Simulation summary

compound; space group; case; functional; remark; result; observed
zinc-blende MgTe; -; -1.2% uniaxial strain parallel to [110]; MACE-MPA-0 (machine-learned potential); -; V/N 34.0 Å³ per atom; unstrained MgTe (P63mc): volume = 32.42 Å³/atom (diffraction)
CSi5; I-4m2, tetragonal; at p = 5 GPa; r²SCAN; -; V/N 15.8 Å³ per atom; -
Al3In4P6Sb; Cm, monoclinic; +3% [001]/[010] shear strain; HSE; -; lowest zone-center optical phonon frequency (negative if imaginary) 56.70 cm-1; -
AgBO2; C2/m, monoclinic; -; r²SCAN; -; V/N 12.3 Å³ per atom; -
AlInMgS2Se2; C2, monoclinic; -; GGA-PBEsol; -; electron effective mass m* 0.23 m0; -
AsLaMgO; P4/nmm, tetragonal; -; SevenNet-0 (machine-learned potential); without LO-TO splitting; highest phonon wavenumber at q = 0 (without LO–TO splitting) 464 cm-1; -
CuSTe2; Cm, monoclinic; lattice parameters set to AgTe2S values; HSE; -; calculated Eg 0.00 eV; -
Fr2Ga2OP2; C2/m, monoclinic; lattice parameters set to Fr2Ga2As2O values; PET-MAD-S 1.6 (machine-learned potential); without LO-TO splitting; highest phonon wavenumber at q = 0 (without LO–TO splitting) 576 cm-1; -
VW; Fd-3m, cubic; superlattice with a 2 + 2 repeat; GGA-PBEsol; -; resistivity ρ at 300 K 7.5 μΩ·cm; -
Lu2O7Pb2; Fd-3m, cubic; -; r²SCAN; -; V/N 13.4 Å³ per atom; -
TiAu5; Cmmm; -; r²SCAN; -; V/N 17.3 Å³ per atom; -
BeGa2N4Si; I-42m, tetragonal; -; SevenNet-0 (machine-learned potential); -; "elastic constant C44 158.0 GPa; Poisson's ratio from the Hill-averaged bulk and shear moduli 0.267; aggregate compressional wave velocity VP 8.469 km/s; transverse sound velocity vt of the polycrystalline aggregate 4.776 km/s; Debye characteristic temperature from elastic data 734.2 K"; -